Simulation summary

Within rev-vdW-DF2, MoWSn$_2$S$_8$ (P3m1, trigonal) (uniaxial strain ε = -1% along [1-100]) is found to have a calculated band gap of 0.0 eV.
Within evGW@r2SCAN, SnBr$_2$ (Pnma, orthorhombic) (uniaxial strain ε = +1.5% along [001]) is found to have a calculated band gap of 3.8 eV. When unstrained SnBr2 (Pnma) is measured, the band gap is 3.4 eV (powder, 300 K, diffuse reflectance).
Within AM05, BaSrTiRuO6 (F-43m) (+4.5% uniaxial strain along [111]) is found to have a calculated band gap of 0.0 eV.
Within PBEsol+D3, CuKRb$_2$Cs$_2$Sb$_2$ (R-3m, rhombohedral) is found to have a calculated band gap of 0.6 eV.
GaP (Pa-3) (on the lattice of GaAs) was studied in hybrid DFT (HSE06), where its calculated band gap equals 0.6 eV. Experimentally, unstrained GaP (zincblende, F-43m) has a band gap of 2.25 eV (indirect).
Pb$_3$Hg$_2$S$_3$Se$_2$ (Imm2, orthorhombic) was studied in DFT-PBEsol, where its calculated band gap equals 0.0 eV.
Sn$_4$Ni$_3$ (C2/m, monoclinic) was studied in HISS, where its calculated band gap equals 0.0 eV. When Sn4Ni3 (C2/m) is measured, the band gap is 0 eV (metallic, no gap).
Within rev-vdW-DF2, Re$_2$NbS$_3$Se$_3$ (P3m1, trigonal) is found to have a calculated band gap of 0.0 eV.